DFT results

A neutral interstitial lithium atom (Li$_\text{i}$) in willemite-II Si$_{3}$N$_{4}$ (I$\bar{4}$3d) (28-atom supercell, elemental reference states) was studied in DFT-PBEsol, where its formation energy equals 4.13 eV.
tetragonal ordered Sc$_{0.75}$In$_{0.25}$N (P4/mmm) was studied in r²SCAN+D3(BJ)-ATM, where its volume equals 11.6 Å³ per atom.
Within DFT (LDA), the (11$\bar{2}$0) facet of trigonal ordered Cd$_{0.5}$Zn$_{0.5}$Se (P3m1) (slab thickness = 4.1 Å) is found to have a mean distance to the nearest neighbour of 2.388 Å, a distance between the film's outermost nuclei of 2.673 Å and a shortest distance between two atoms of 2.338 Å.
Neutral indium on the gallium site (In$_\text{Ga}$) (next to 1 As and 3 Sb) in monoclinic ordered In$_{0.6}$Ga$_{0.4}$Sb$_{0.4}$As$_{0.6}$ (Cm) (supercell size: 30 atoms) was studied in DFT-PBE, where its mean outward shift of the defect site's first shell of neighbours equals 0.134 Å and its largest shift of a host atom equals 0.142 Å.
S substituting for P in LiCu2P2 (I4/mmm) (25% S) was studied in DFT-PBE, where its lattice constant a equals 3.962 Å, its lattice constant c equals 9.593 Å, its mean distance from the doped site to its 5 nearest neighbours equals 2.425 Å and its change in volume per atom equals 3.037 %.
tetragonal ordered Hf$_{0.5}$Zr$_{0.5}$Si$_{0.5}$Ge$_{0.5}$O$_{4}$ (I$\bar{4}$m2) was studied in DFT-PBE, where its hole mass (harmonic mean over directions) equals 2.829 m_e and its energy of mixing from HfZrSi2O8 and HfZrGe2O8 in the I-4m2 structure equals 6.328 meV/atom.
The (100) facet of orthorhombic ZrNiGe$_{2}$ (Pmn2$_{1}$) (slab thickness = 7.9 Å) was studied in rSCAN, where its density of states within about 0.2 eV of the Fermi level equals 0.494 states/eV per atom.
Within PBE0@PBE, the (11-20) surface of HfSiC2 (R3m) (6.6 Å film) is found to have an ionization potential of 4.54 eV.
trigonal ordered In$_{0.5}$Ga$_{0.5}$Sb (P3m1) was studied in DFT-PBEsol (remark: doubtful), where its elastic constant C44 equals 20.00 GPa, its Poisson's ratio (Hill average) equals 0.292, its Vickers hardness (empirical estimate) equals 3.441 GPa, its longitudinal speed of sound in a polycrystal equals 3.700 km/s, its transverse speed of sound in a polycrystal equals 2.005 km/s and its elastic Debye temperature equals 211.3 K.
RbPb₂AsBr₂ (P-6m2, No. 187) was studied in MACE-MPA-0 (machine-learned potential), where its volume equals 35.3 Å³ per atom.
Within GW (G0W0@PBE), zinc-blende AlP (F-43m) is found to have a calculated band gap of 2.27 eV. In experiments on AlP (F-43m), the band gap is 2.42 eV (298 K).
orthorhombic AlAs (Cmc2$_{1}$) was studied in GFN1-xTB (tight binding), where its volume equals 21.7 Å³ per atom. In the lab, AlAs (F-43m) shows a volume of 22.67 Å³/atom (diffraction).
Within LAK, cadmium at the sodium position (Cd$_\text{Na}$) in cubic ordered Na$_{0.25}$Li$_{1.75}$O (P$\bar{4}$3m) (1 of 4 replaced) is found to have a net spin moment of the cell of 1 μB and a largest spin moment on one atom of 0.194 μB.
Within DFT-PBEsol, the (11$\bar{2}$0) facet of trigonal AlB$_{2}$N$_{3}$ (P3m1) (slab thickness = 8.2 Å) is found to have a mean distance to the nearest neighbour of 1.563 Å, a distance between the film's outermost nuclei of 7.440 Å and a shortest distance between two atoms of 1.441 Å.
The (110) facet of rock-salt NiO (slab thickness = 7.4 Å) was studied in DFT-PBE (remark: not the ground state; doubtful), where its mean distance to the nearest neighbour equals 2.021 Å, its distance between the film's outermost nuclei equals 5.827 Å and its shortest distance between two atoms equals 1.949 Å.
Within DFT (LDA), neutral antimony on the aluminum site (Sb$_\text{Al}$) in trigonal In$_{2}$AlSbAs$_{2}$ (P3m1) (24-atom supercell, elemental reference states) (remark: doubtful: it includes the strain energy of another functional's geometry) is found to have a formation energy of 1.66 eV.
Fe2Pt3Pd3 (P4mm) was studied in DFT-PBE, where its formation energy equals -0.15 eV per atom.
rhombohedral ordered Li$_{3}$Sb$_{0.5}$As$_{0.5}$ (R$\bar{3}$m) was studied in DFT-PBEsol, where its lattice constant a equals 4.455 Å, its lattice constant c equals 21.80 Å, its density equals 3.169 g/cm³, its mean distance to the nearest neighbour equals 2.664 Å and its shortest distance between two atoms equals 2.603 Å.
Cs2CdSeSO6 (R3m) was studied in DFT (LDA), where its elastic Debye temperature equals 266.9 K.
Within DFT-PBEsol, Ni2GaAl (Fm-3m) is found to have a density of states within about 0.2 eV of the Fermi level of 0.419 states/eV per atom and a mean Fermi velocity of 7.225 10⁵ m/s.
Within WC, Ca₄InAuN₂ (Amm2, No. 38) is found to have a density of states within about 0.4 eV of the Fermi level of 0.320 states/eV per atom and an energy of mixing from Ca2AuN and Ca2InN in the P21/m structure of 23.73 meV/atom.
Neutral titanium on the hafnium site (Ti$_\text{Hf}$) in orthorhombic ordered Hf$_{0.5}$Ti$_{0.5}$O$_{2}$ (Pmc2$_{1}$) (24-atom supercell, elemental reference states) was studied in PET-OMat-S (machine-learned potential), where its formation energy equals 1.18 eV.
The (10-10) surface of YF3 (P-3m1) (6.8 Å film) was studied in DFT-PBEsol, where its mean distance to the nearest neighbour equals 2.196 Å, its distance between the film's outermost nuclei equals 5.476 Å and its shortest distance between two atoms equals 2.176 Å.
Within DFT (LDA), nitrogen at the oxygen position (N$_\text{O}$) (site 5 of 7) in rhombohedral Cd$_{2}$Zn$_{5}$O$_{7}$ (R3m) (doped with 14.3% nitrogen) (remark: doubtful) is found to have a net spin moment of the cell of 0.335 μB and a largest spin moment on one atom of 0.172 μB.